Computed values

MoSi2-type TaNi2, (001) facet, slab thickness = 7.8 Å by EAM (force field) → surface energy 1.69 J/m2
YNbO4 (space group P2/c) by PBEsol (remark: doubtful) → mean electron mass 1.79 m_e
MnCoS2 (space group R-3m, No. 166), (11-20) facet, slab thickness = 6.8 Å by PBEsol (remark: doubtful) → density of states within about 0.2 eV of the Fermi level 0.643 states/eV per atom, spin polarisation near the Fermi level 86.69 %, largest spin moment on one atom 3.533 μB
MnP-type WP, (100) facet, slab thickness = 14.2 Å by LDA → work function 5.18 eV
stibiocolumbite (SbNbO4), neutral native Nb interstitial (Nb_i), 48-atom simulation cell by PBEsol → calculated widest gap near the Fermi level 0.719 eV, calculated gap between filled and empty levels 0.119 eV; vs measured: undoped SbNbO4 (Pna21): band gap 3.12 eV (powder)
Al4SeS3 (space group P3m1, No. 156), neutral Se vacancy (V_Se), 32-atom simulation cell by r²SCANh → calculated widest gap near the Fermi level 1.557 eV, calculated gap between filled and empty levels 1.557 eV
BAs (space group I-4m2, No. 119), C at the B position (C_B), 12.5% C-doped, under -0.8% (001) epitaxial strain by PW91 → calculated gap between filled and empty levels 0.000 eV
HfZr3TiN5 (space group R3m, No. 160) by r²SCAN → lattice constant a 3.193 Å, lattice constant c 38.99 Å
KLaTi2O6 (space group P4/mmm, No. 123), Hf at the La position (Hf_La), sublattice concentration 1/4 by r²SCAN (remark: doubtful: the cell's symmetry or starting geometry may have kept it from a lower structure) → substitution energy 3.36 eV
TaSnSe4 (space group P2/m, No. 10), sheet, N = 3 layers by PBE+D3(BJ) → work function 5.29 eV
ZnCdO2 (space group P4/mmm) by PBEsol → density of states within about 0.4 eV of the Fermi level 0.042 states/eV per atom, energy of mixing from CdO and ZnO in the Fm-3m structure 104.9 meV/atom
monoclinic HfO2 (space group P2_1/c, No. 14), (010) facet, slab thickness = 10.3 Å by HSE06@PBE → ionization energy 4.74 eV
ZnTe, (110) facet, slab thickness = 13.1 Å by r²SCAN → ionization energy 5.42 eV; vs measured: ionisation energy 5.76 eV ((110) face)
defect chalcopyrite CdIn2Se4 by PET-OMAD-S (machine-learned potential) → elastic constant C44 23.17 GPa
Ga2Al3Sb4As (space group R3m, No. 160), (11-20) facet, slab thickness = 8.7 Å by PET-MAD-S 1.6 (machine-learned potential) → surface energy 0.62 J/m2
HfNbCN (space group P4/mmm, No. 123) by PBE → lattice constant a 3.184 Å, lattice constant c 4.552 Å, density 10.70 g/cm³, mean distance to the nearest neighbour 2.251 Å, shortest distance between two atoms 2.251 Å
In2PAs (space group P-4m2) by HSE06 → calculated band gap 0.63 eV
Ba3HfPb2O9 (space group P4/mmm, No. 123) by PBE → density of states within about 0.4 eV of the Fermi level 0.071 states/eV per atom
Ba2MnMoO6 (space group Fm-3m, No. 225) by LDA (remark: doubtful: the moment doesn't fit the electron count, so bands are partly filled on this k-mesh) → calculated widest gap near the Fermi level 0.415 eV, calculated gap between filled and empty levels 0.000 eV
PdNi5 (space group C2/m, No. 12), (100) facet, slab thickness = 3.8 Å by MACE-MPA-0 (machine-learned potential) → surface energy 2.19 J/m2
In4GaP3Sb2 (space group R3m, No. 160), (11-20) facet, slab thickness = 6.4 Å by TPSS (remark: doubtful: it includes the strain energy of another functional's geometry) → surface energy 0.38 J/m2
spinel ZnCo2S4, neutral Co vacancy (V_Co), 28-atom cell, chemical potentials of the pure elements by MACE-MPA-0 (machine-learned potential) → defect formation energy 2.85 eV
cubic SrCl2, (110) facet, slab thickness = 17.1 Å by SevenNet-l3i5+D3(BJ) (machine-learned potential) → surface energy 0.39 J/m2
B2 CoAl by MS2 (remark: doubtful) → density of states within about 0.4 eV of the Fermi level 0.335 states/eV per atom
Zn5SSe2Te2 (space group Cm, No. 8), neutral Se on the Te site (Se_Te) (site 1 of 2), 30-atom cell, chemical potentials of the pure elements by r²SCAN+D3(BJ)-ATM (remark: doubtful: it includes the strain energy of another functional's geometry) → defect formation energy -0.76 eV
1T-SnSe2 (space group P-3m1, No. 164), sheet, N = 4 layers by PBE+D3(BJ) → cleavage energy 0.37 J/m2
chalcopyrite CuAlTe2, (110) facet, slab thickness = 4.2 Å by PBE → calculated smallest direct gap 1.833 eV; vs measured: bulk CuAlTe2 (chalcopyrite, I-42d): band gap 2.06 eV (300 K)
rocksalt MnO (space group Fm-3m, No. 225), Sb at the Mn position (Sb_Mn), sublattice concentration 1/16 by PBE (remark: not the ground state) → density of states within about 0.4 eV of the Fermi level 0.272 states/eV per atom, spin polarisation near the Fermi level -1.72 %, net spin moment of the cell 73.41 μB, largest spin moment on one atom 4.416 μB
Sb2Te3 (space group R-3m, No. 166), sheet, N = 2 layers by r²SCAN+D3(BJ) → ionization energy 4.69 eV
TaWMo (space group Fmm2), (100) surface, 4.8 Å film by revPBE → density of states within about 0.2 eV of the Fermi level 1.400 states/eV per atom
CuO (space group P4_2/mmc, No. 131) by PBEsol+D3(BJ) → calculated band gap 0.00 eV
Sn3SiO8 (space group Cmmm, No. 65), neutral Li interstitial (Li_i), 24-atom simulation cell by PBEsol → largest shift of a host atom 0.158 Å